[DFT-LDA] Ca2ZnO3 [P-3m1]: min. optical phonon freq. at Γ (imag. as negative) = 105.1 cm⁻¹, direction-averaged optical dielectric constant = 4.290, direction-averaged n(0) = 2.071, birefringence (ne − no) = -0.043
[PET-OMat-S+D3(BJ) (machine-learned potential)] 2H-WS2 [No. 194], external pressure of 4 GPa: average volume per atom = 17 Å^3/atom [experiment: WS2 (P63/mmc) at ambient pressure: volume = 17.68 Å³/atom (diffraction)]
[r2SCAN+rVV10] tetragonal BaMnPF [No. 129]: density of states N(E) averaged over approximately EF ± 0.2 eV = 0.345 states/eV per atom, spin polarization near the Fermi level = -50.69 %, max. atomic spin moment ms = 4.245 Bohr magnetons
[hybrid DFT (HSE06)] orthorhombic Ga2Se3 [No. 62], with the lattice vectors of Sb2Se3: calculated band gap = 1.3 eV [experiment: unstrained Ga2Se3 (β, Cc): band gap = 1.98 eV (300 K, electrical)]
[DFT (PBEsol)] tetragonal Cs2CaCdP2 [No. 115]: calculated smallest direct gap = 1.148 eV
[DFT (r2SCAN)] tetragonal MgLa2SiO6 [No. 87]: length of lattice vector a = 5.375 Å, lattice parameter c = 7.649 Å, calculated density = 6.406 g/cc, mean nearest-neighbor separation = 1.967 Å, d_min(Si–first shell) = 1.793 Å, longest center-to-vertex distance in the Si coordination polyhedron = 1.796 Å
[hybrid DFT (HSE06)] orthorhombic RuPtO4 [No. 65], external pressure of 4 GPa: calculated band gap = 0.0 eV
[PET-OMat-S+D3(BJ) (machine-learned potential)] orthorhombic Cd3SSe2 [No. 36]: ΔHf = -0.6 eV per atom
[r2SCAN0] anti-Ruddlesden-Popper Ca4Sb2O [I4/mmm], on the lattice of Ca4Bi2O: calculated smallest direct gap = 2.888 eV
[PET-OMat-S (machine-learned potential)] tetragonal Zr4ZnSn [No. 97] (remark: without LO-TO splitting): highest Γ-point phonon frequency = 226 cm⁻¹
[PBE0-1/3] monoclinic Lu2Si2O7 [No. 12], external pressure of 12 GPa: calculated smallest direct gap = 8.308 eV [experiment: Lu2Si2O7 (C2/m) at ambient pressure: optical gap = 7.15 eV (10 K, exciton peak in synchrotron VUV luminescence excitation)]
[BEEF-vdW] tetragonal LuOI [No. 129], with the lattice vectors of LaOI: calculated band gap = 3.1 eV
[DSH] B1 BaO, uniaxial strain ε = +1.6% along [001]: calculated smallest direct gap = 4.586 eV [experiment: unstrained BaO (NaCl type, Fm-3m): smallest direct gap = 3.98 eV (single crystal, 2 K, direct gap at X point)]
[DFT (r2SCAN)] tetragonal Sc2GeS [No. 122]: average volume per atom = 27 Å^3/atom
[DFT (PBEsol)] tetragonal Ta5V [No. 123], uniaxial strain ε = +3% along [110]: average volume per atom = 17 Å^3/atom
[hybrid DFT (HSE06)] Ag3VTe4 [P-43m]: calculated smallest direct gap = 1.476 eV
[DD-r2SCANH] Cs2HfCl6 [Fm-3m]: calculated band gap = 7.5 eV [experiment: optical gap = 5.6 eV (powder, photoluminescence excitation maximum of the intrinsic 375 nm emission)]
[PBEsol+DMFT] tetragonal NbSiP [No. 129]: largest long-lived d-shell local moment in the paramagnetic state = 0.063 Bohr magnetons, largest instantaneous d-shell magnetic moment = 1.697 Bohr magnetons, m*/m_band = 1.042
[N12] orthorhombic Ti3TaIr2 [No. 65]: density of states N(E) averaged over approximately EF ± 0.2 eV = 0.605 states/eV per atom
[DFT (PBEsol)] Pb2AlTaO6 [P4/mmm]: average volume per atom = 12 Å^3/atom
[DFT (PBEsol)] Si-III, (110)-plane biaxial strain: +1%: strain energy Es = 2.188 meV atom⁻¹, average in-plane stress (tensile positive) = 1.986 GPa
[DFT (PBEsol)] cubic Y3Al [No. 221]: elastic stiffness coefficient c44 = 41.21 GPa, Poisson's ratio from the Hill-averaged bulk and shear moduli = 0.229, aggregate compressional wave velocity VP = 4.631 km s⁻¹, S-wave velocity of the polycrystalline material = 2.747 km s⁻¹, Debye temperature (elastic) = 305.2 K
[hybrid DFT (HSE06)] tetragonal CeCuOTe [No. 129]: ΔHf = -2.2 eV per atom
[MGGAC] Pb4S3Se [P4/mmm]: calculated band gap = 0.7 eV
[DFT (PBEsol)] monoclinic Li2Ga2Se3Te [No. 5] (remark: without LO-TO splitting): highest Γ-point phonon frequency = 343 cm⁻¹
[CHGNet 0.3.0 (machine-learned potential)] orthorhombic LaYRu2Co2B4 [No. 21], uniaxial strain ε = +0.75% along [100] (remark: without LO-TO splitting): highest Γ-point phonon frequency = 469 cm⁻¹
[DFT-LDA] CaCl2 [Pbcn]: E − E(Pnnm) = -2.47 meV atom⁻¹
[DFT (PBEsol)] hexagonal CsZnAs [No. 194]: Debye temperature (elastic) = 223.4 K
[hybrid DFT (HSE06)] MgCd2Zn2O5 [R3m]: ΔHf = -1.5 eV per atom
[DFT (PBEsol)] NaCuAl2O4 [R-3m], 1 + 1 superlattice: direction-averaged n(0) = 1.978
[DFT (PBEsol)] trigonal Ga4P3As [No. 156], (11-20)-plane biaxial strain: -0.5%: calculated band gap = 0.9 eV [experiment: GaP0.75As0.25 (alloy, F-43m): band gap = 2.12 eV (300 K, indirect, single-crystal epitaxial film, optical measurement)]
[DFT (PBEsol)] orthorhombic AlSc2In2N5 [No. 44]: conduction-band effective mass = 0.47 mₑ